Computed values

ordered Ge₀.₈₇₅Si₀.₁₂₅ (Cm, #8) / r²SCAN / volume: 22.4 Å³ per atom
FePtNi10 (C2/m) / r²SCAN / net moment: 0.91 μB per atom
ZnSbSe (Pmn21) / LDA / theoretical band gap: 0.00 eV
magnesium germanium nitride (R3̄m, #166), under uniaxial strain of -0.5% in the [112̄0] direction / GGA-PBEsol (remark: without LO-TO splitting) / top optical phonon: 674 cm⁻¹
Ni5SbTe2 (I4/mmm) / LDA (VWN) / density of states within about 0.2 eV of the Fermi level: 0.704 states/eV per atom
LaAuGa₆ (P4/mmm, #123), +2% biaxial strain parallel to (100), zero out-of-plane strain / r²SCAN / lowest optical phonon at the zone centre (negative if imaginary): 49.69 cm⁻¹
MgCdZnTe₂Se (C2, #5) / HSE06 / bulk modulus: 44 GPa
CuPt₇Ge₂ (Cm, #8) / HSE06 / volume: 15.8 Å³ per atom
cubic antiperovskite Sr₃GeO (Pm3̄m, #221) / HSE06 / volume: 25.7 Å³ per atom [experimental value: Sr3GeO (Pnma): volume = 25.73 Å³/atom (diffraction)]
Mo3HfCN3 (P4mm) / MACE-MPA-0 (machine-learned potential) / volume: 11.0 Å³ per atom
CsRbCd₂Bi₂ (P4mm, #99), keeping the CsRbMg₂Bi₂ lattice / r²SCAN (remark: without LO-TO splitting) / top optical phonon: 125 cm⁻¹
zinc-blende ZnSe / GGA-PBEsol / mean lattice thermal conductivity at 300 K: 19.53 W/(m K) / mean lattice thermal conductivity at 300 K with a single isotope of each element: 20.58 W/(m K) [experimental value: thermal conductivity = 18 W/(m K) (cubic, single crystal)]
Mg₂Cd (C2/c, #15) / HISS / theoretical band gap: 0.00 eV
Ag₂ScGaSe₂Te₂ (C2, #5) / PET-MAD-S 1.6 (machine-learned potential) / shear modulus (Hill average): 10.96 GPa / Young's modulus (Hill average): 30.49 GPa / Poisson's ratio (Hill average): 0.391 / longitudinal speed of sound in a polycrystal: 3.396 km/s / transverse speed of sound in a polycrystal: 1.436 km/s / elastic Debye temperature: 157.3 K
Cd₄SnSiO₈ (F4̄3m, #216) / r²SCAN / energy of formation: -1.68 eV per atom
SrMgS₂O₈ (R3̄, #148), (0001) in-plane biaxial strain of +1.5% / MACE-MPA-0 (machine-learned potential) / lowest optical phonon at the zone centre (negative if imaginary): 28.76 cm⁻¹